Within DD-r2SCANH with spin-orbit coupling, Na2PbP4O12 [P4/nbm, tetragonal] is found to have an excess of the least direct gap over the band gap by DD-r2SCANH of 0.00 eV. CsAuCl3 [P4_2/n, tetragonal] was studied in r2SCAN+rVV10, where its density equals 4.24 g/cm³, its energy above competing phases equals 73 meV/atom and its cohesive energy equals 2.95 eV/atom. Within r2SCAN+U+rVV10, yttrium manganate (YMnO3) [P2_1/c, monoclinic] is found to have a magnetic moment of 0.0 μB per atom. In the lab, YMnO3 (hexagonal, P63cm) shows a saturation moment per atom of 0.04 μB (in a saturating field, average per Mn over oxygen-deficient strained film on Al2O3 with coexisting ferromagnetic and antiferromagnetic regions, SQUID magnetometry). Li3Ga [Fm-3m, cubic] was studied in r²SCAN, where its magnetic moment equals 0.0 μB per atom. AlSO2Cl3 [P-1] was studied in r2SCAN+D4, where its magnetic moment equals 0.0 μB per atom. FeSi [P21/c] was studied in r²SCAN, where its density equals 6.36 g/cm³, its energy above competing phases equals 45 meV/atom, its cohesive energy equals 4.90 eV/atom and its states at Fermi level equals 0.41 per eV per atom. In the lab, FeSi (P213) shows a density of 6.1 g/cm³ (300 K). LiMnAlAs2 [P-4m2, tetragonal] was studied in r²SCAN, where its largest atomic moment equals 3.90 μB, its magnetisation equals 0.00 T and its lead of parallel spins over the best other order equals -235.2 meV per magnetic atom. Within HSE06, aluminium oxide hydroxide (AlO(OH)) [Pmn2_1, orthorhombic] is found to have a calculated least direct gap of 7.87 eV. InAlSnCl6 [Pc] was studied in r²SCAN, where its density equals 2.62 g/cm³, its energy above competing phases equals 24 meV/atom and its cohesive energy equals 3.30 eV/atom. CuBS2 [C222, orthorhombic] was studied in r²SCAN, where its magnetic moment equals 0.0 μB per atom. Within r²SCAN, NaBaTa2O6 [P63/mmc] is found to have a bulk modulus of 161 GPa. As2O3 [P2/c] was studied in PBE, where its volume equals 15 Å³ per atom. Experimentally, As2O3 (P21/c) has a volume of 16.34 Å³/atom (298 K, diffraction).